formula, space group, system, measured, theory, remark, result
orthorhombic GeSi2, "Imma, no. 74", (001) in-plane biaxial strain of -1%, -, GFN1-xTB (tight binding), -, atomic volume 22.5 Å^3/atom
AgCuAsO4, I-4, +1.5% shear strain between [100] and [001], -, r2SCAN meta-GGA, -, calculated band-gap energy 0.53 eV
tetragonal Y2ScInO, "P4/mmm, no. 123", -, -, DFT (PBEsol), -, lowest zone-centre optic mode frequency (negative when imaginary) 111.0 cm-1; phonon resistivity ρ_ph perpendicular to c at T = 300 K 37.40 μΩ cm; phonon contribution to the c-axis resistivity at 300 K 37.98 μΩ cm; total EPC strength λ 0.512; electronic mean free path at T = 300 K 4.475 nm
cubic WCr2, "Fd-3m, no. 227", -, -, DFT (PBEsol), -, atomic volume 12.7 Å^3/atom
tetragonal Mg2AgAlSe4, "I-42m, no. 121", (001) in-plane biaxial strain of +2.4%, -, DFT (PBEsol), -, calculated band-gap energy 1.60 eV
monoclinic CsAlS2, "C2/c, no. 15", -, -, r2SCAN meta-GGA, -, mean Cs–neighbor distance (8 nearest neighbors) 3.724 Å
rhombohedral PtAl4, "R-3m, no. 166", lattice parameters set to NiAl4 values, -, HSE06 hybrid DFT, -, calculated band-gap energy 0.00 eV
tetragonal Ag2CuSnS4, "I-4, no. 82", -, -, r2SCAN meta-GGA, -, formation energy from the elements -0.33 eV per atom
orthorhombic Ag2Sc4BiAsSe4, "C222, no. 21", -, -, MS0, -, excess enthalpy over a mechanical mixture of I-4m2 AgSc2AsSe2 and I-4m2 AgSc2BiSe2 1.483 meV atom⁻¹
orthorhombic TiIr, "Cmmm, no. 65", -, -, MACE-MPA-0 (machine-learned potential), -, lowest zone-centre optic mode frequency (negative when imaginary) 81.62 cm-1
hexagonal CsScTe2, "P63/mmc, no. 194", -, -, r2SCAN meta-GGA, -, formation energy from the elements -1.48 eV per atom
trigonal NbWIrO9, "P3m1, no. 156", -, -, PET-OMat-S (machine-learned potential), -, atomic volume 14.5 Å^3/atom
L12 TiPt3, Pm-3m, on the lattice of HfPt3, -, SevenNet-0 (machine-learned potential), -, lowest zone-centre optic mode frequency (negative when imaginary) -79.77 cm-1
monoclinic CsRb2Ir3S6, "Cm, no. 8", -, -, r2SCAN meta-GGA, doubtful, harmonic average of the effective mass of holes over crystal directions 0.961 m_0
body-centered cubic molybdenum, -, +3% [001] uniaxial strain, unstrained Mo (Im-3m): volume 15.59 Å³/atom (diffraction), EAM (force field), -, atomic volume 15.8 Å^3/atom
trigonal Cs2AgRhH6, "P-3m1, no. 164", -, -, WC, -, "calculated direct gap E_g,dir 2.588 eV"